First-principles data

crystal & symmetry & case & functional & remark & result & experiment \\
\hline
GeSb$_2$Se$_4$ & - & free-standing 2D crystal, uniaxial strain ε$_{yy}$ = -2%, y in-plane and ⊥ shortest lattice vector & rev-vdW-DF2 & doubtful & ionization energy 4.98 eV & - \\
MoO3 & Pm-3m & on the lattice of ReO3 & r2SCAN & without LO-TO splitting & highest zone-center phonon 549 cm⁻¹ & unstrained MoO3 (orthorhombic alpha, Pnma): highest zone-centre phonon = 994 cm⁻¹ (powder, micro-Raman) \\
PtAg & P63/mmc & - & PET-OMat-S (machine-learned potential) & - & elastic constant C44 29.46 GPa; Poisson's ratio (Hill average) 0.348; longitudinal speed of sound in a polycrystal 3.863 km/s; transverse speed of sound in a polycrystal 1.864 km/s; elastic Debye temperature 245.4 K & - \\
HfNi2Sb & P63/mmc & +3% biaxial strain in the (11-20) plane & PBE & - & volume 16.4 Å³ per atom & - \\
Pb$_2$HfSnO$_6$ & P4/mmm & - & PBEsol & without LO-TO splitting & highest zone-center phonon 758 cm⁻¹ & - \\
ZrTaNb4N6 & P3m1 & -1.5% biaxial strain in the (0001) plane & PBE & - & calculated band gap 0.00 eV & - \\
beta′-AgZn & - & uniaxial strain ε = +1% along [111] & PBE & - & density of states within about 0.2 eV of the Fermi level 0.251 states/eV per atom; mean Fermi velocity 14.03 10⁵ m/s; energy relative to the unstrained cell 0.425 meV/atom; uniaxial stress, positive in tension 1.160 GPa & - \\
Ag$_2$Nb$_3$S$_6$Te & Amm2 & (001) biaxial strain, ε = +3% & PBEsol & - & volume 19.7 Å³ per atom & - \\
Ba$_2$CeZrO$_6$ & P4/mmm & uniaxial strain ε = +1.2% along [110] & PBEsol & - & calculated band gap 2.29 eV & - \\
C36 NbCo2 & P63/mmc & +2.4% uniaxial strain along [1-100] & r2SCAN & - & density of states within about 0.4 eV of the Fermi level 1.441 states/eV per atom; energy relative to the unstrained cell 6.803 meV/atom; uniaxial stress, positive in tension 7.444 GPa & - \\
Sc$_3$BiO$_6$ & R-3 & R3-ordered, unlike-pair fraction 12% & MACE-MPA-0 (machine-learned potential) & - & shear modulus (Hill average) 52.72 GPa; Young's modulus (Hill average) 140.2 GPa; highest zone-centre vibration of the computed cell 640.0 cm⁻¹; energy relative to the R3 order with 50% unlike pairs 12.44 meV/atom; Poisson's ratio (Hill average) 0.330; longitudinal speed of sound in a polycrystal 6.105 km/s & - \\
Cd$_2$ZnS$_2$Se & P3m1 & biaxially strained by +2.25% in the (0001) plane, cell otherwise fixed & HSE06@PBE & - & calculated band gap 1.57 eV & - \\